First-principles data

GFN1-xTB (tight binding) gives ordered WS₁.₅Se₀.₅ in #156 (+3% uniaxial strain along [11-20]) a volume of 17.8 Å³/atom.

TPSS predicts that fcc In has a volume of 26.0 Å³/atom. In experiments on In (I4/mmm), the volume is 25.49 Å³/atom (diffraction).

AM05 predicts that a two-dimensional (2D) nanosheet of ordered W₀.₅Mo₀.₅S₂ (-2% uniaxial strain along a shortest lattice vector) has an electron affinity of 3.86 eV.

PW91 predicts that ScHfCu₂ in #6 has a density of states within about 0.2 eV of the Fermi level of 0.723 states/eV per atom and a mean Fermi velocity of 2.261 10⁵ m/s.

DFT-r2SCAN predicts that hexagonal GaN has a density of 6.079 g/cm³, a mean distance to the nearest neighbour of 1.949 Å, a lattice constant a of 3.189 Å, a lattice constant c of 5.194 Å and a mean distance from the Ga site to its 4 nearest neighbours of 1.951 Å. Experimentally, it has a density of 6.1 g/cm³ (298 K) and a = 3.19, c = 5.19 Å (hexagonal).

DFT-PBE predicts that CaSrZr₂O₆ in #123 (remark: doubtful: it includes the strain energy of another functional's geometry) has a formation energy of -3.17 eV/atom.

DFT-PBEsol gives TiNi in #129 (+2% biaxial strain in the (001) plane) a strain normal to the (001) plane of -1.823 %.

DFT-PBE predicts that Al₂InGaO₆ in #164 (+1.6% biaxial strain in the (0001) plane) has a computed band gap of 2.26 eV.

DFT-PBEsol gives CdHgSSe in R3m a formation energy of -0.40 eV/atom.

DFT-PBEsol gives Cd₄S₂SeTe in #6 (remark: doubtful: the gap is so narrow that the bands may be inverted) a hole mass (harmonic mean over directions) of 0.147 m_e.

DFT-r2SCAN predicts that SnGe₁₁ in #156 has a bulk modulus of 66 GPa.

DFT-PBEsol gives Zr4TaNbMo2N8 in Fmm2 a lattice constant a of 6.045 Å, a lattice constant b of 10.99 Å, a lattice constant c of 10.47 Å, a density of 9.003 g/cm³, a mean distance to the nearest neighbour of 2.194 Å and a shortest distance from Nb to its first shell of neighbours of 2.191 Å.

DFT-PBE predicts that ZnSnN₂ in #115 has a volume of 13.9 Å³/atom.

MACE-MPA-0+D3(BJ) (machine-learned potential) gives cubic BaTiO₃ (-2% biaxial strain in the (111) plane) an energy relative to the unstrained cell of 13.19 meV/atom and a mean in-plane stress, positive in tension of -8.492 GPa.

DFT-PBE predicts that orthorhombic RuTe₂ (+3.6% uniaxial strain along [100]) has a longest distance from Te to its first shell of neighbours of 2.982 Å and a mean transverse strain of -0.956 %.

PET-OMat-S (machine-learned potential) predicts that Ni3PdGeSi3 in Pm has a formation energy of -0.42 eV/atom.